Calculated properties

HSE gives hexagonal CsCdBr3 a calculated minimum direct energy gap of 4.12 eV, a calculated Eg (with SOC) of 3.98 eV and a calculated min. direct gap (incl. SOC) of 3.98 eV. Experimentally, it has an optical gap of 4.1 eV (experimental value quoted from earlier work).

r²SCAN+U gives Tb2NiMnO6 [P21/c] an electron occupation of the 2p subshell per oxygen atom of 5.0 and an occupied O 2p band centre relative to the VBM of -2.69 eV.